According to PET-OMat-S (machine-learned potential), the lanthanum aluminum iron oxide La$_{2}$AlFeO$_{6}$ (P4/mmm) has a shear modulus (Hill average) of 108.9 GPa, a Young's modulus (Hill average) of 254.3 GPa, an elastic constant C11 of 253.7 GPa, an elastic constant C12 of 65.06 GPa, an elastic constant C13 of 60.53 GPa and an elastic constant C33 of 270.4 GPa. At the PET-OMat-S (machine-learned potential) level, intermetallic Fe$_{2}$CoPd$_{2}$ (I4mm) shows a shear modulus (Hill average) of 49.27 GPa, a Young's modulus (Hill average) of 133.7 GPa, an elastic constant C11 of 231.0 GPa, an elastic constant C12 of 72.82 GPa, an elastic constant C13 of 156.4 GPa and an elastic constant C33 of 202.6 GPa. At the GFN1-xTB (tight binding) level, cubic GaN shows a shear modulus (Hill average) of 54.43 GPa, a Young's modulus (Hill average) of 137.6 GPa, an elastic constant C11 of 147.3 GPa, an elastic constant C12 of 72.25 GPa, an elastic constant C44 of 69.85 GPa and a Poisson's ratio (Hill average) of 0.264. In the lab, it shows a C11 of 285 GPa (4.7 K, picosecond acoustics). In the lab, GaN (F-43m) shows a Young's modulus of 293 GPa (film, Berkovich nanoindentation), a C12 of 149 GPa (film, 515 nm, 295 K, surface Brillouin scattering) and a C44 of 157.7 GPa (film, 515 nm, 295 K, surface Brillouin scattering). In the lab, GaN (P63mc) shows a shear modulus of 118 GPa and a Poisson's ratio of 0.183 (298 K). According to PET-MAD-S 1.6 (machine-learned potential), the gallium arsenide GaAs (P6$_{3}$/mmc) has a shear modulus (Hill average) of 14.07 GPa, a Young's modulus (Hill average) of 39.98 GPa, an energy relative to the zinc blende structure of 450.1 meV/atom, a Poisson's ratio (Hill average) of 0.421, a longitudinal speed of sound in a polycrystal of 4.052 km/s and a transverse speed of sound in a polycrystal of 1.499 km/s. Experiment gives GaAs (F-43m) a shear modulus of 47 GPa (polycrystal, 298 K), a Young's modulus of 116 GPa, a Poisson's ratio of 0.24, a longitudinal speed of sound of 5.2 km/s (293 K) and a transverse speed of sound of 3.35 km/s (300 K). According to rigid-ion Morse (force field), the calcium zinc oxide CaZn$_{3}$O$_{4}$ (Amm2) has a shear modulus (Hill average) of 15.53 GPa, a Young's modulus (Hill average) of 44.61 GPa, a Poisson's ratio (Hill average) of 0.436, a longitudinal speed of sound in a polycrystal of 5.402 km/s, a transverse speed of sound in a polycrystal of 1.817 km/s and an elastic Debye temperature of 260.1 K. According to MACE-MPA-0+D3(BJ) (machine-learned potential), B3 AlSb has a shear modulus (Hill average) of 25.43 GPa, a Young's modulus (Hill average) of 67.09 GPa, an elastic constant C11 of 83.91 GPa, an elastic constant C12 of 50.66 GPa, an elastic constant C44 of 33.82 GPa and a Poisson's ratio (Hill average) of 0.319. In the lab, it shows a shear modulus of 31.1 GPa (zincblende, isotropic polycrystal average), a Young's modulus of 79.4 GPa (zincblende, isotropic polycrystal average), a C11 of 89.4 GPa (300 K), a C12 of 44.27 GPa (single crystal, 300 K), a C44 of 41.6 GPa (300 K) and a Poisson's ratio of 0.268 (isotropic average of measured elastic constants). At the MACE-MPA-0 (machine-learned potential) level, the sodium lanthanum titanium oxide NaLaTi$_{2}$O$_{6}$ (Pmm2) shows a shear modulus (Hill average) of 72.17 GPa, a Young's modulus (Hill average) of 185.5 GPa, a Poisson's ratio (Hill average) of 0.285, a longitudinal speed of sound in a polycrystal of 7.002 km/s, a transverse speed of sound in a polycrystal of 3.839 km/s and an elastic Debye temperature of 556.7 K. According to MACE-MPA-0 (machine-learned potential), ordered HgSe$_{0.5}$Te$_{0.5}$ (P3m1) has a shear modulus (Hill average) of 13.11 GPa, a Young's modulus (Hill average) of 35.18 GPa, an elastic constant C11 of 57.78 GPa, an elastic constant C12 of 33.13 GPa, an elastic constant C13 of 23.54 GPa and an elastic constant C33 of 58.12 GPa. According to PET-MAD-S 1.6 (machine-learned potential), intermetallic PdCd$_{3}$ (Pm-3m) has a shear modulus (Hill average) of 23.72 GPa, a Young's modulus (Hill average) of 65.07 GPa, an elastic constant C11 of 105.5 GPa, an elastic constant C12 of 74.19 GPa, an elastic constant C44 of 31.33 GPa and a Poisson's ratio (Hill average) of 0.372. At the DFT (PBEsol) level, Si-I shows a shear modulus (Hill average) of 61.61 GPa, a Young's modulus (Hill average) of 151.6 GPa, an elastic constant C11 of 156.4 GPa, an elastic constant C12 of 62.39 GPa and an elastic constant C44 of 73.82 GPa. Measurements on it find a shear modulus of 64.1 GPa, a Young's modulus of 170 GPa, a C11 of 165.64 GPa (single crystal, 298 K, pure, ultrasonic), a C12 of 63.93 GPa (diamond, 293 K) and a C44 of 80 GPa (cubic, single crystal, 298 K, adiabatic). At the DFT (PBEsol) level, BeTe (F-43m) shows a shear modulus (Hill average) of 40.69 GPa, a Young's modulus (Hill average) of 99.66 GPa, an elastic constant C11 of 99.93 GPa, an elastic constant C12 of 40.50 GPa and an elastic constant C44 of 50.23 GPa. When BeTe (F-43m) is measured, the C11 is 89 GPa (film, Raman frequencies of folded acoustic phonons). At the EAM (force field) level, intermetallic TiMo (Pm-3m) shows a shear modulus (Hill average) of 85.56 GPa, a Young's modulus (Hill average) of 221.2 GPa, an elastic constant C11 of 265.4 GPa, an elastic constant C12 of 134.1 GPa, an elastic constant C44 of 102.1 GPa and a Poisson's ratio (Hill average) of 0.293.